Calculated properties

1. ScHBr2 (P63/mmc): rVV10 calculated density 4.353 g cm⁻³, ⟨d_NN⟩ 2.446 Å, unit-cell parameter a 3.621 Å, unit cell dimension c 13.83 Å, average of the 3 shortest interatomic distances from the Sc site 2.090 Å
2. Cd2HgBe2Se5 (R3m): DFT-PBEsol E_f -0.5 eV atom⁻¹
3. WOCl3 (Cmcm, no. 63): rVV10 volume 22 Å^3/atom
4. Mo (Im-3m, no. 229): AM05 volume 15 Å^3/atom [measured: volume = 15.57 Å³/atom (diffraction)]
5. SrMgZnGa2 (I-4m2, no. 119): WC volume 21 Å^3/atom
6. CdSnAs2 (P-4m2), +2.4% biaxial strain in the (001) plane: DFT-PBEsol minimum optical phonon frequency ω_min at the Γ point (imaginary modes negative) 40.47 1/cm, Tr(κ_L)/3 at 300 K 9.433 W m-1 K-1, phonon thermal conductivity κ_ph in the plane normal to c at 300 K 10.20 W m-1 K-1, lattice thermal conductivity parallel to c (300 K) 7.891 W m-1 K-1, mean κ_lat of the monoisotopic crystal at T = 300 K 9.666 W m-1 K-1 [measured: unstrained CdSnAs2 (I-42d): thermal conductivity = 4 W/(m K) (298 K); unstrained CdSnAs2 (chalcopyrite, I-42d): thermal conductivity = 4 W/(m K) (300 K)]
7. Ca2Rh2Zn (Immm, no. 71): HISS (remark: doubtful: it relaxed to a cell whose proportions differ from the given one's by over 8%) volume 20 Å^3/atom
8. PbScO2F (P21/m): hybrid DFT (HSE06) minimum optical phonon frequency ω_min at the Γ point (imaginary modes negative) 62.69 1/cm
9. Zn3SeTe2 (P6_3mc, no. 186): hybrid DFT (HSE06) (remark: doubtful: it includes the strain energy of another functional's geometry) E_f -0.7 eV atom⁻¹
10. Sc3ZrSn2 (P-4m2, no. 115): MS2 density of states N(E) averaged over approximately E_F ± 0.2 eV 0.771 states/eV per atom
11. Al3PAsSb (P3m1, no. 156): DFT-PBEsol harmonic average of the effective mass of holes over crystal directions 0.247 m0, G_VRH 36.50 GPa, modulus of elasticity (Hill average) 92.85 GPa, elastic constant C11 122.3 GPa, elastic constant C12 42.34 GPa
12. Sn3SiGe4 (Cm), at 1 GPa: DFT-PBEsol density of states N(E) averaged over approximately E_F ± 0.2 eV 0.117 states/eV per atom
13. SrNiZnGa (R3m, no. 160): hybrid DFT (HSE06) (remark: without LO-TO splitting) highest Γ-point phonon frequency 227 1/cm
14. Zr2N2O (I4/mmm): WC minimum optical phonon frequency ω_min at the Γ point (imaginary modes negative) 157.1 1/cm
15. MgLu2HfO6 (R-3, no. 148): DFT (r2SCAN) (remark: doubtful) harmonic average of the effective mass of holes over crystal directions 3.783 m0
16. ordered Ca0.8Sr0.2O (I4/m, no. 87): DFT-PBEsol G_VRH 74.19 GPa, modulus of elasticity (Hill average) 181.8 GPa, elastic constant C11 214.1 GPa, elastic constant C12 61.11 GPa, elastic constant C13 56.48 GPa
17. AgCuSb (F-43m, no. 216): PET-OMat-S (machine-learned potential) E_f 0.0 eV atom⁻¹
18. CsKBr2 (R-3m), at 2 GPa: hybrid DFT (HSE06) calculated electronic band gap 5.7 eV
19. face-centered cubic Pt, -0.5% biaxial strain parallel to (110): WC volume 15 Å^3/atom [measured: unstrained Pt (Fm-3m): volume = 15.09 Å³/atom (diffraction)]
20. CuSiO3 (Pmma), +3% uniaxial strain along [010]: rev-vdW-DF2+U (remark: not the ground state) maximum atom-resolved spin moment 0.727 μ_B
21. ordered Ba0.5Sr0.5 (P-6m2, no. 187): hybrid DFT (HSE06) volume 63 Å^3/atom
22. MoRh (P2_1/m, no. 11): DFT-PBEsol (remark: doubtful: it relaxed to a cell whose proportions differ from the given one's by over 8%) electron-phonon mass enhancement parameter λ 0.494, average distance an electron travels between collisions at 300 K 6.762 nm
23. NbPd3Zn2 (P4/mmm, no. 123): DFT (r2SCAN) electron-phonon resistivity at 300 K 15 μΩ-cm
24. MgNiPdAl (I4/mmm, no. 139): LAK (remark: doubtful: it includes the strain energy of another functional's geometry) excess enthalpy over a mechanical mixture of P4/mmm MgNi2Al and P4/mmm MgPd2Al 30.83 meV atom⁻¹